Task: estimate the rev-vdW-DF2 result for hexagonal Sn2SiC (space group P-6m2, #187).
Answer: atomic volume 24.3 A^3/atom

In experiments on BiOCl (P4/nmm) at ambient pressure, the smallest direct gap is 3.5 eV (298 K, optical absorption).
Task: estimate the HSE06@PBE result for matlockite-type bismuth oxychloride (at 4 GPa).
Answer: theoretical min. direct gap 4.101 eV

Task: estimate the WC result for titanium nitride (TiN) (-1.2% uniaxial strain along [111]).
Answer: near-Fermi-level density of states (DOS, window half-width ≈ 0.2 eV) 0.418 states/eV per atom and Fermi-surface average of vF 7.082 10⁵ m/s

Q: What does PBE+D3(BJ) give for trigonal tellurium (space group P3221, #154) (-4.5% uniaxial strain along [1-100], other dimensions held)?
A: The lowest Γ-point phonon frequency excluding acoustic modes (imaginary reported as negative) is 75.72 1/cm.

Task: estimate the PBE+SOC result for tetragonal SrScB4C4 (space group P4/m, #83) (-3% uniaxial strain along [110]).
Answer: near-Fermi-level density of states (DOS, window half-width ≈ 0.2 eV) 0.111 states/eV per atom

Q: What does DFT-PBE give for hexagonal TaCr5N6 (space group P-6m2, #187) (-3% biaxial strain in the (0001) plane)?
A: The atomic volume is 8.2 A^3/atom.

As measured, Ga2AlN3 (alloy, P63mc) has a band gap of 4.09 eV (film, photoluminescence peak).
Q: What does optB88-vdW give for Ga2AlN3 (space group P63mc)?
A: The theoretical band gap is 2.36 eV.

Task: estimate the TPSS result for hexagonal SiSn (space group P63mc, #186) (+0.5% biaxial strain in the (0001) plane) (remark: without LO-TO splitting).
Answer: highest phonon wavenumber at q = 0 (without LO–TO splitting) 338 1/cm

Q: What does DFT (LDA) give for monoclinic GaNbTe4 (space group P2/m, #10)?
A: The near-Fermi-level density of states (DOS, window half-width ≈ 0.4 eV) is 0.528 states/eV per atom.

Task: estimate the DFT-PBEsol result for cubic Eu3Ni4In4 (space group I-43m, #217).
Answer: magnetic moment 1.90 μB per atom

Task: estimate the DFT-PBEsol result for Zr3Mn8Si (space group P3m1) (+2.4% uniaxial strain along [0001], other dimensions held) (remark: doubtful).
Answer: near-Fermi-level density of states (DOS, window half-width ≈ 0.4 eV) 1.220 states/eV per atom, spin polarization near the Fermi level 1.78 %, max. atomic spin moment ms 0.995 Bohr magnetons, strain-induced change in total energy 6.546 meV atom⁻¹ and stress along the uniaxial loading direction (positive for tension) 6.871 GPa

Task: estimate the PBE+D3(BJ) result for monoclinic Hf2ZrS6 (space group C2/m, #12) (-1.5% biaxial strain in the (001) plane).
Answer: longest center-to-vertex distance in the S coordination polyhedron 2.546 Å and strain component in the direction normal to (001) 0.538 %

Q: What does DFT (r2SCAN) give for cubic Sn3PbTe4 (space group Pm-3m, #221) (remark: doubtful: it includes the strain energy of another functional's geometry)?
A: The formation energy is -0.32 eV per atom.

Task: estimate the DFT-PBEsol result for tetragonal GaAlSb2 (space group P-4m2, #115).
Answer: GH 30.05 GPa, Hill-averaged Young's modulus 75.84 GPa, elastic tensor component C11 98.89 GPa, elastic tensor component C12 21.66 GPa and elastic tensor component C13 39.04 GPa

Q: What does PET-OMat-S (machine-learned potential) give for orthorhombic In2GaAlN4 (space group Fmm2, #42)?
A: The total energy with respect to the I-4-ordered phase is 31.34 meV atom⁻¹.

Task: estimate the DFT-PBEsol result for rhombohedral Si2C3 (space group R3m, #160) (at 9 GPa).
Answer: (V − V0)/V0 -4.124 %

Task: estimate the DFT-PBEsol result for orthorhombic ZnCdSeTe (space group Pmm2, #25) (+1% uniaxial strain along [010]).
Answer: lattice parameter a 4.269 Å, b-axis lattice constant 4.328 Å, c 18.14 Å, D_calc 5.714 g cm⁻³, average nearest-neighbor distance 2.587 Å and minimum distance from Se to its nearest neighbors 2.496 Å

Q: What does PET-OMat-S (machine-learned potential) give for tetragonal ScNbMnCo (space group P4mm, #99)?
A: The K0 is 143 GPa.

Q: What does PBE+D3(BJ) give for AlB5N6 (space group Amm2) (at 3 GPa)?
A: The lattice parameter a is 6.195 Å, the b-axis lattice constant is 2.580 Å, the c is 13.72 Å, the D_calc is 2.501 g cm⁻³, the average nearest-neighbor distance is 1.470 Å and the minimum distance from N to its nearest neighbors is 1.373 Å.

As measured, unstrained AgGaSe2 (I-42d) has a band gap of 1.83 eV (direct).
Task: estimate the PBE0@PBE result for chalcopyrite silver gallium selenide (-1.6% uniaxial strain along [100]).
Answer: theoretical band gap 1.91 eV

Q: What does DFT (r2SCAN) give for tetragonal silica (SiO2) (space group I41/amd, #141) (remark: doubtful: it includes the strain energy of another functional's geometry)?
A: The energy difference ΔE with respect to the Cm phase is 194.5 meV atom⁻¹.

Q: What does SevenNet-l3i5 (machine-learned potential) give for ScGaN2 (space group P3m1) (+3.6% shear strain between [11-20] and [0001])?
A: The strain-induced change in total energy is 2.499 meV atom⁻¹ and the shearing stress is 1.685 GPa.

Q: What does MEAM (force field) give for rhombohedral PdNi (space group R-3m, #166) (+2% biaxial strain in the (0001) plane)?
A: The atomic volume is 13.5 A^3/atom.

Task: estimate the DFT-PBEsol result for monoclinic PdNiGe2 (space group P21/m, #11).
Answer: near-Fermi-level density of states (DOS, window half-width ≈ 0.2 eV) 0.352 states/eV per atom